- monoclinic Si9 Sn5 (Cm): GGA-PBE cell parameter a 7.223 Å, cell length b 4.170 Å, lattice constant c 23.98 Å
- trigonal C1 Cr1 Mo1 N1 (P3m1): GGA-PBE (remark: doubtful) cell parameter a 2.809 Å, lattice constant c 5.440 Å, ρ 7.770 g cm⁻³, mean nearest-neighbour distance 2.085 Å, shortest interatomic contact 2.048 Å
- trigonal C2 Pt1 Rb2 (P$\bar{3}$m1): r²SCAN cell parameter a 5.404 Å, lattice constant c 5.203 Å, ρ 4.921 g cm⁻³, mean nearest-neighbour distance 2.165 Å, shortest interatomic contact 1.270 Å [experimental value: a = 5.369, c = 5.224 Å (diffraction)]
- Sr3HfTi2O9 (P-3m1), Ni substituting for Ti, 1 in 4: r²SCAN cell parameter a 5.577 Å, lattice constant c 6.846 Å, ⟨d$_{NN}$⟩ (dopant site, 6-fold coordination) 1.890 Å, ΔV/V (per-atom volumes) -2.284 %
- trigonal ordered AlP$_{0.5}$Sb$_{0.5}$ (P3m1): GGA-PBEsol cell parameter a 4.095 Å, lattice constant c 6.772 Å
- orthorhombic titanium dioxide (Pnma): GGA-PBE cell parameter a 5.981 Å, cell length b 3.773 Å, lattice constant c 9.064 Å
- rhombohedral Al1 Ga1 O3 (R32), fluorine on the oxygen site (site 2 of 2), x_F = 16.7%: r²SCAN cell parameter a 5.068 Å, lattice constant c 13.52 Å, ⟨d$_{NN}$⟩ (dopant site, 4-fold coordination) 2.188 Å, ΔV/V (per-atom volumes) 8.992 %
- tetragonal Hf1 N7 Ti6 (I4/mmm): r²SCAN cell parameter a 3.035 Å, lattice constant c 30.04 Å